Within DFT-PBEsol, CoAg<sub>2</sub>Al<sub>3</sub> (P3m1, No. 156) is found to have a theoretical band gap of 0.00 eV.

Within WC, YLuTa<sub>2</sub>O<sub>8</sub> (C2, No. 5) (+3% strain along [010], no Poisson relaxation) is found to have a theoretical band gap of 3.98 eV.

PbHgSeTe (Pmm2, No. 25) was studied in PBE0 (remark: doubtful: the step to a band edge, which was taken from another method's bands, may not hold here), where its theoretical band gap equals 1.15 eV.

Within DFT-PBE, BaCuRuAs<sub>2</sub> (I-4m2, No. 119) (biaxially strained by +1.5% in the (001) plane) is found to have a theoretical band gap of 0.00 eV.

Pb3Sn3STe5 (Pmmm) (-0.75% uniaxial strain along [001]) was studied in DFT-PBE, where its theoretical band gap equals 0.00 eV.

sphalerite (ZnS) (+2.4% strain along [111], no Poisson relaxation) was studied in GW (G0W0@PBE), where its theoretical band gap equals 3.16 eV. Measurements on unstrained ZnS (cubic, F-43m) find a band gap of 3.8 eV (single crystal).

AgCuCr2Se4 (Cm) was studied in DFT-PBE, where its theoretical band gap equals 0.20 eV.

Within DFT (LDA), Sn<sub>2</sub>GeSi (Pm, No. 6) (uniaxially strained by -3% along [001]) is found to have a theoretical band gap of 0.00 eV.

SrTi<sub>2</sub>GeO<sub>6</sub> (P4/mmm, No. 123) (at a pressure of 2 GPa) was studied in B3LYP, where its theoretical band gap equals 3.72 eV.

Within GW (G0W0@PBE), AlAs (uniaxially strained by -0.75% along [111]) is found to have a theoretical band gap of 1.96 eV. In experiments on unstrained AlAs (F-43m), the band gap is 2.13 eV (indirect).

Within HSE03, BAl<sub>3</sub>As<sub>4</sub> (Amm2, No. 38) is found to have a theoretical band gap of 0.99 eV.

Ag2CuAl (Cm) (Cm order with 50% unlike pairs) was studied in DFT-r2SCAN, where its theoretical band gap equals 0.00 eV.

Within DFT-PBE, LiInOTe (Pmm2) (-1.6% biaxial strain in the (001) plane) is found to have a theoretical band gap of 0.00 eV.

Cs<sub>2</sub>AgYI<sub>6</sub> (Fm-3m, No. 225) was studied in HSE03, where its theoretical band gap equals 3.48 eV.

wurtzite CdTe was studied in PBE0@PBE, where its theoretical band gap equals 2.20 eV. In the lab, CdTe (P63mc) shows a band gap of 1.47 eV (film, UV-Vis absorption).

Within PBE0, GaAlSb<sub>2</sub> (P3m1, No. 156) (biaxially strained by -3% in the (11-20) plane) is found to have a theoretical band gap of 1.08 eV.